Calculated properties

Within r2SCAN, a neutral tellurium antisite on the germanium site in a sheet of GeSb2Te4 (GST-124) (periodic cell with 28 atoms) (remark: doubtful) is found to have an electron affinity χ of 4.05 eV. Within PBEsol, a (1 0 0)-oriented surface of NiAl5 (C2/m, monoclinic) (20.0 Å thick film) is found to have an E_vac − E_F of 4.13 eV. Within PBE, a cadmium dopant on a silver site (next to 9 Ag and 3 Sn) in Ag2AuSn (P3m1, trigonal) (12.5% Cd doping) (remark: doubtful) is found to have a DOS within ~0.4 eV of E_F of 0.352 states/eV per atom. Within SevenNet-0 (machine-learned potential), S substituting for P (site 1 of 2) in Mn6Ni16P7 (Fm-3m) (1 in 7) is found to have an energy of substitution of 1.73 eV. delta-GaSe (P63mc) was studied in HSE06@PBE, where its computed smallest valence-to-conduction band gap at the same k-point equals 1.538 eV. As measured, GaSe (P63mc) has a band gap of 2.3 eV (film, 3 layers, 77 K, scanning tunnelling spectroscopy). A (1 1 0)-oriented surface of ordered AlP0.5As0.5 (Pmn21, orthorhombic) (13.6 Å thick film) was studied in PW91 (remark: doubtful: it includes the strain energy of another functional's geometry), where its γ_surf equals 0.71 J/m². ordered Zn0.25Cd0.75O (P-43m, cubic) was studied in WC, where its elastic-constant Debye temperature T_D equals 227.0 K. A (1 1 0)-oriented surface of zinc-blende cadmium monoxide (5.4 Å thick film) was studied in PBEsol, where its average nearest-neighbor distance equals 2.114 angstrom, its film thickness measured between the outermost atomic centers equals 3.622 angstrom and its minimum distance between any two atoms equals 2.079 angstrom. Within PBE, a (1 1 0)-oriented surface of chalcopyrite CGSe (3.9 Å thick film) is found to have an electron affinity χ of 3.57 eV. Experiment gives CuGaSe2 (I-42d) an electron affinity of 4 eV. A (0001)-oriented surface of beta-trisilicon tetranitride (4.4 Å thick film) was studied in HSE06@PBE, where its valence band maximum below the vacuum level equals 6.74 eV. Within r2SCAN+D3(BJ), Hf3SSe5 (R3, rhombohedral) is found to have a m_e* of 0.51 m₀. Within rev-vdW-DF2, a (110) film of Ra (about 11 Å thick) is found to have an E_vac − E_F of 2.53 eV. Within PET-OMat-S (machine-learned potential), a (0 1 0)-oriented surface of CoPtSi2 (Pmc21, orthorhombic) (11.8 Å thick film) is found to have a γ_surf of 1.96 J/m². Within LAK, a (1 1 0)-oriented surface of sphalerite-type cadmium(II) telluride (11.7 Å thick film) is found to have an electron affinity χ of 3.76 eV. Experiment gives CdTe (zinc blende, F-43m) an electron affinity of 4.3 eV. Within LDA, a 2D sheet of HfSnS4 (P2/m, monoclinic) (1 monolayer) is found to have a valence band maximum below the vacuum level of 6.70 eV. Within AM05, Ti8C3N (C222) (remark: doubtful: it includes the strain energy of another functional's geometry) is found to have an enthalpy of mixing ΔH_mix from the I41/amd end members Ti2N and Ti2C of -5.330 meV/atom. A (1 1 0)-oriented surface of zinc-blende boron monophosphide (8.0 Å thick film) was studied in HSE06@PBE, where its computed smallest valence-to-conduction band gap at the same k-point equals 2.011 eV. Experiment gives BP (F-43m) a smallest direct gap of 4.25 eV (film, photo- and electroreflectance). Within CHGNet 0.3.0 (machine-learned potential), InAlNSb (P3m1, trigonal) is found to have an atomic volume of 21.8 Å³/atom. Within MACE-MPA-0 (machine-learned potential), a (11-20)-oriented surface of ordered Ta0.5Nb0.5C (P-6m2, hexagonal) (6.1 Å thick film) is found to have a γ_surf of 2.17 J/m². Within LDA, In6TeSe2S3 (Cm, monoclinic) is found to have a computed smallest valence-to-conduction band gap at the same k-point of 0.187 eV. Within HSE06, a (110)-oriented film of GaP (gallium monophosphide) (≈8 Å thick, P → As substitution at the outermost P sites) is found to have a computed smallest valence-to-conduction band gap at the same k-point of 2.276 eV. Within r2SCAN, a (0001)-oriented surface of hexagonal-diamond germanium (d_slab = 16.5 Å, hydrogen termination) is found to have a valence band maximum below the vacuum level of 4.26 eV. A (0 0 1)-oriented surface of MnP-type platinum monosilicide (9.0 Å thick film) was studied in PBE, where its DOS within ~0.2 eV of E_F equals 0.397 states/eV per atom. ordered CdSnAs0.5P1.5 (C2, monoclinic) was studied in PBE (remark: doubtful: the gap is so narrow that the bands may be crossed or inverted), where its computed bandgap equals 0.05 eV. A 2D sheet of As2SSe2 (Cm, monoclinic) (2-layer slab) was studied in r2SCAN+D3(BJ) (remark: doubtful), where its electron affinity χ equals 4.25 eV. Within PET-OMAD-S (machine-learned potential), Si2C (Fd-3m) is found to have a heat of formation of 0.55 eV atom⁻¹. WSSe (Cm) was studied in LDA (remark: doubtful: it includes the strain energy of another functional's geometry), where its heat of formation equals -0.81 eV atom⁻¹. Within LDA, a (11-20)-oriented surface of Mg4AlSb (R-3m, rhombohedral) (4.7 Å thick film) is found to have an electron affinity χ of 3.55 eV. Within PBEsol, Heusler AuAgZn2 is found to have a DOS within ~0.4 eV of E_F of 0.253 states/eV per atom. Within PBE, a (11-20)-oriented film of BiSb (bismuth antimonide) (≈9 Å thick, Sb → As substitution at the outermost Sb sites) is found to have a valence band maximum below the vacuum level of 4.51 eV. A neutral cobalt antisite on the molybdenum site in TaMoCo4 (F-43m, cubic) (periodic cell with 24 atoms) was studied in PBEsol, where its DOS within ~0.4 eV of E_F equals 1.535 states/eV per atom, its spin polarisation near the Fermi level equals -18.05 % and its largest local magnetic moment (spin contribution) equals 1.352 Bohr magnetons. CaMg2Sb2 (P-3m1, trigonal) was studied in HSE06@PBE, where its computed bandgap equals 1.44 eV.